Calculations on SrTa$_{2}$Sb$_{2}$O$_{11}$ (space group Cm) with HSE06 yield a formation enthalpy of -2.22 eV per atom.
With vdW-DF-C09, we obtain for In$_{3}$N$_{2}$Sb (space group P31m) a D(E) averaged from about 0.4 eV below to about 0.4 eV above E$_{F}$ of 0.217 states/eV per atom.
Calculations on Cu$_{5}$Co$_{3}$Ni$_{6}$ (space group Cm) with r²SCAN yield a net magnetic moment μ of 0.66 Bohr magnetons per atom.
With PBEsol, we obtain for AcCuTeO$_{6}$ (space group P312) a net magnetic moment μ of 0.22 Bohr magnetons per atom.
With PBEsol, we obtain for Cd$_{3}$PCl$_{3}$ (space group Pm) an electron effective mass of 0.22 mₑ.
Calculations on HfSn$_{2}$S$_{2}$Se$_{4}$ (space group Cm) (uniaxial [010] strain of +1.6%) with rev-vdW-DF2 yield an energy relative to the unstrained structure of 1.922 meV/atom and a tension-positive uniaxial stress of 1.544 GPa.
Calculations on SrIrNi (space group Imma) (uniaxial [100] strain of -1.6%) with r²SCAN yield a calculated bandgap energy of 0.00 eV.
Calculations on Ga$_{3}$AlN$_{3}$P (space group R3m) with GW (G0W0 from HSE06) yield a calculated minimum direct band gap of 1.297 eV.
Calculations on TiVS$_{2}$ (space group P312) with SCAN yield a calculated bandgap energy of 0.00 eV.
With SCAN, we obtain for ScIn3N4 (space group P-43m) an average volume per atom of 15.3 Å³/atom.
Calculations on TiAl$_{2}$ (space group I4$_{1}$/amd) with LDA yield a D(E) averaged from about 0.4 eV below to about 0.4 eV above E$_{F}$ of 0.457 states/eV per atom.
With v2-sregTM, we obtain for wurtzite GaAs (space group P63mc) (+5.4% shear strain between [0001] and [1-100]) a lowest photon energy hν with α ≥ 10 μm⁻¹ of 2.233 eV, an optical reflectance for 589 nm light of 37.54 %, a real refractive index (589 nm) of 4.137, an extinction coefficient at 589 nm of 0.322, a real refractive index (193 nm) of 1.082 and an extinction coefficient at 193 nm of 2.653. When unstrained GaAs (F-43m) is measured, the refractive index is 3.37 (at 1600 nm).
With PBEsol, we obtain for K3GaP2 (space group C2/c) (remark: without LO-TO splitting) a top zone-centre optical mode of 480 cm⁻¹.
Calculations on BiVCl$_{6}$ (space group R$\bar{3}$) (uniaxial [0001] strain of +2%) with HSE06 yield a maximum spin magnetic moment on a single atom of 1.880 μ_B.
Calculations on Fe$_{2}$PbSi (space group P4/mmm) with MS-B86bl yield an average volume per atom of 15.5 Å³/atom.
With r²SCAN+D3(BJ), we obtain for C$_{6}$H$_{5}$BrN$_{2}$ (space group P$\bar{1}$) a Voigt–Reuss–Hill shear modulus of 3.03 GPa, a VRH-averaged elastic modulus E of 8.35 GPa and a ν (Hill average) of 0.378.
Calculations on Pt$_{4}$Cu$_{2}$InGa (space group I4/mmm) with PET-OMat-S (machine-learned potential) yield an average volume per atom of 15.1 Å³/atom.
With r²SCAN, we obtain for orthorhombic copper germanium selenide (space group Imm2) (+2.25% [010] uniaxial strain, lateral dimensions fixed) a calculated bandgap energy of 0.00 eV. When unstrained Cu2GeSe3 (Imm2) is measured, the band gap is 0.78 eV.
With Stillinger-Weber (force field), we obtain for Zn$_{5}$S$_{2}$SeTe$_{2}$ (space group Cm) a Voigt–Reuss–Hill shear modulus of 32.85 GPa, a VRH-averaged elastic modulus E of 87.49 GPa, a ν (Hill average) of 0.332, a polycrystalline longitudinal sound velocity of 5.092 km/s, a polycrystalline transverse sound velocity of 2.555 km/s and a Debye temperature from elastic constants of 296.1 K.
Calculations on MgGeAl$_{2}$In$_{2}$Te$_{8}$ (space group Cm) with r²SCAN yield a calculated bandgap energy of 0.00 eV.
With HSE06+D3(BJ), we obtain for C6H4ClNO2 (space group P1) (at 6 GPa) (remark: without LO-TO splitting) a top zone-centre optical mode of 3301 cm⁻¹.
Calculations on Mg$_{5}$SSe$_{4}$ (space group Immm) with MACE-MPA-0 (machine-learned potential) yield a bulk modulus K of 63 GPa.
With r²SCAN-L, we obtain for Cu$_{5}$Zn$_{4}$In (space group P4/mmm) (+1.6% [110] uniaxial strain, lateral dimensions fixed) a D(E) averaged from about 0.2 eV below to about 0.2 eV above E$_{F}$ of 0.233 states/eV per atom.
Calculations on In$_{2}$GaAlN$_{4}$ (space group Amm2) (uniaxial [100] strain of +1%) with PBEsol yield a median energy of optical transitions of 5.700 eV, an energy relative to the unstrained structure of 0.846 meV/atom and a tension-positive uniaxial stress of 2.073 GPa.
With LAK, we obtain for MgHgSeTe (space group Pmm2) a calculated minimum direct band gap of 0.800 eV.
With r²SCAN, we obtain for Ca2VO4 (space group Pbam) (no spin) a cell parameter a of 5.705 Å, a lattice parameter b of 9.299 Å, a c-axis lattice parameter of 3.132 Å, a density of 3.899 g/cm³ and an average nearest-neighbor distance of 2.042 Å.
Calculations on MgZrPt (space group P-62m) with SevenNet-l3i5 (machine-learned potential) (remark: without LO-TO splitting) yield a top zone-centre optical mode of 260 cm⁻¹.
With TASK, we obtain for 3R-WS2 (space group R3m) (+4.5% shear strain between [1-100] and [11-20]) a hole effective mass (harmonic mean over directions) of 0.675 mₑ. In experiments on WS2 (single layer, P63/mmc), the hole mass is 0.4 m_e (monolayer, film, 110 K, ARPES).
With HSE06, we obtain for WIr$_{4}$Ag$_{3}$ (space group I4/mmm) a c$_{33}$ of 259.0 GPa, a c$_{44}$ of 100.7 GPa, a ν (Hill average) of 0.338, a polycrystalline longitudinal sound velocity of 4.340 km/s, a polycrystalline transverse sound velocity of 2.148 km/s and a Debye temperature from elastic constants of 289.0 K.
Calculations on CaSiOSe$_{2}$ (space group P2$_{1}$2$_{1}$2$_{1}$) with HSE06 yield a density of 3.575 g/cm³, an average nearest-neighbor distance of 2.046 Å, a cell parameter a of 4.583 Å, a lattice parameter b of 8.052 Å, a c-axis lattice parameter of 12.19 Å and a first-shell ⟨d⟩ at the Ca site of 2.476 Å.
With r²SCAN, we obtain for In$_{5}$GaN$_{2}$As$_{4}$ (space group Cm) (under biaxial strain of -3% in the (010) plane) a largest As–ligand distance in the first coordination shell of 2.744 Å and an ε$_{zz}$ (z normal to the (010) plane) of 3.159 %.
Calculations on PbHg$_{5}$S$_{2}$Te$_{4}$ (space group P3m1) with SG4 yield a formation enthalpy of -0.07 eV per atom.